Computed values

1. Hf3S2Se3Te [Cm], neutral interstitial Te, periodic cell with 27 atoms: M06-SX theoretical widest gap near the Fermi level 1.215 eV, theoretical gap between filled and empty levels 1.215 eV
2. SrB4O7 [Pmn2_1], Ge-for-B substitution (site 2 of 2), 1-in-16 replacement: r²SCAN-L theoretical widest gap near the Fermi level 2.985 eV, theoretical gap between filled and empty levels 1.335 eV [experiment: undoped SrB4O7 (orthorhombic Pmn21): optical gap = 10.33 eV (optical absorption edge)]
3. cubic ZrV2O7 [Pa-3], Br-for-O substitution (next to 1 V), 1-in-28 replacement: HSE06 hybrid DFT theoretical widest gap near the Fermi level 2.129 eV, theoretical gap between filled and empty levels 2.129 eV, net spin moment of the cell 1 μB, largest spin moment on one atom 0.729 μB [experiment: undoped ZrV2O7 (Pa-3): optical gap = 2.05 eV (ceramic, 298 K, UV-vis absorption)]
4. B1 YN, Cr-for-Y substitution, 1-in-16 replacement: HSE06 hybrid DFT theoretical widest gap near the Fermi level 1.089 eV, theoretical gap between filled and empty levels 1.089 eV, net spin moment of the cell 3 μB, largest spin moment on one atom 2.806 μB [experiment: undoped YN (Fm-3m): band gap = 1.5 eV]
5. MgPd3O6 [Cmmm], Ir-for-Pd substitution (6-fold site), 1-in-12 replacement: PBE0 theoretical widest gap near the Fermi level 1.889 eV, theoretical gap between filled and empty levels 1.889 eV, net spin moment of the cell 1 μB, largest spin moment on one atom 0.712 μB
6. ordered PbSe0.6Te0.4 [Immm], neutral Pb-site vacancy (site 3 of 3), periodic cell with 30 atoms: HSE06 hybrid DFT theoretical widest gap near the Fermi level 0.958 eV, theoretical gap between filled and empty levels 0.000 eV
7. alpha-TeO2 [P41212], Fe substituting for Te, 1 in 16: r²SCANh theoretical widest gap near the Fermi level 1.306 eV, theoretical gap between filled and empty levels 1.306 eV, net spin moment of the cell 4 μB, largest spin moment on one atom 3.197 μB [experiment: undoped TeO2 (α, P41212): optical gap = 3.75 eV]
8. SrRu2O6 [P-31m], Re-for-Ru substitution, 1-in-6 replacement: HSE06 hybrid DFT theoretical widest gap near the Fermi level 0.770 eV, theoretical gap between filled and empty levels 0.000 eV, net spin moment of the cell 1 μB, largest spin moment on one atom 1.729 μB [experiment: undoped SrRu2O6 (P-31m): band gap = 0.4 eV (single crystal, 10 K, Ru L3 RIXS)]
9. Na2TlAs [P2_1/m], neutral interstitial Na, periodic cell with 32 atoms: r2SCAN meta-GGA (remark: doubtful: the cells may differ in a second way, such as a distortion that only some of them made, so their differences needn't come from the stated change) theoretical widest gap near the Fermi level 0.453 eV
10. Ra2ZrO4 [I4/mmm]: M06-SX theoretical widest gap near the Fermi level 4.884 eV, theoretical gap between filled and empty levels 4.884 eV
11. Mg3Se2Te [Cc], As-for-Te substitution, 1-in-8 replacement: HISS theoretical widest gap near the Fermi level 1.788 eV, theoretical gap between filled and empty levels 1.640 eV, net spin moment of the cell 1 μB, largest spin moment on one atom 0.445 μB
12. ordered W0.5Mo0.5S0.5Se1.5 [Pmm2], neutral antisite Mo on the Se sublattice (site 2 of 3), periodic cell with 48 atoms: optB88-vdW (remark: doubtful) theoretical widest gap near the Fermi level 0.320 eV
13. Al2B4N5As [Cm], Ga substituting for Al (site 1 of 2), 1 in 8: HSEsol theoretical widest gap near the Fermi level 0.547 eV, theoretical gap between filled and empty levels 0.547 eV
14. GaS [R-3m], Ge-for-S substitution, 1-in-14 replacement: TASK theoretical widest gap near the Fermi level 1.281 eV, theoretical gap between filled and empty levels 0.886 eV [experiment: GaS (3-layer polytype, R-3m): band gap = 2.55 eV (film, room-temperature photoluminescence)]
15. Sr2Bi2O5 [Pnma], Cd-for-Bi substitution (site 2 of 2), 1-in-8 replacement: r2SCAN meta-GGA theoretical widest gap near the Fermi level 2.130 eV, theoretical gap between filled and empty levels 0.000 eV
16. NaH3PNO3 [P63]: evGW@r²SCAN theoretical widest gap near the Fermi level 9.000 eV, theoretical gap between filled and empty levels 9.000 eV
17. beta-Y2Si2O7 [C2/m], Ag substituting for Y, 16.7% Ag: HSE06 hybrid DFT theoretical widest gap near the Fermi level 4.236 eV, theoretical gap between filled and empty levels 2.125 eV, net spin moment of the cell 2 μB, largest spin moment on one atom 0.872 μB
18. ordered Mg0.125Zn0.875Se0.25Te0.75 [Cm], B-for-Zn substitution (site 6 of 7), 1-in-14 replacement: HSE06 hybrid DFT theoretical widest gap near the Fermi level 1.595 eV, theoretical gap between filled and empty levels 0.000 eV
19. BeO [P63/m], neutral H interstitial, 36-atom cell: PBEsol+SOC (remark: doubtful) theoretical widest gap near the Fermi level 2.859 eV [experiment: undoped BeO (P63mc): band gap = 10.6 eV]
20. BaV2O6 [C2/m], neutral O-site vacancy (site 3 of 3), periodic cell with 27 atoms: HSE06 hybrid DFT theoretical widest gap near the Fermi level 2.724 eV, theoretical gap between filled and empty levels 1.401 eV, net spin moment of the cell 2 μB, largest spin moment on one atom 1.173 μB
21. YVO4 [I4_1/amd], Br-for-O substitution, 1-in-24 replacement: SCAN+rVV10 theoretical widest gap near the Fermi level 2.304 eV, theoretical gap between filled and empty levels 0.752 eV [experiment: undoped YVO4 (I41/amd): band gap = 3.8 eV]
22. ordered Cd0.5Zn0.5O [Pna2_1], Ag-for-Cd substitution, 1-in-8 replacement: HSE06 hybrid DFT theoretical widest gap near the Fermi level 1.187 eV, theoretical gap between filled and empty levels 1.187 eV, net spin moment of the cell 1 μB, largest spin moment on one atom 0.402 μB
23. Cu2CdGeTe4 [I-42m], Sr-for-Cd substitution, 1-in-4 replacement: r²SCAN+rVV10 theoretical widest gap near the Fermi level 0.226 eV, theoretical gap between filled and empty levels 0.226 eV
24. Mg3SnSe4 [I-42m], Pb-for-Sn substitution, 1-in-5 replacement: HSE06 hybrid DFT theoretical widest gap near the Fermi level 1.786 eV, theoretical gap between filled and empty levels 1.786 eV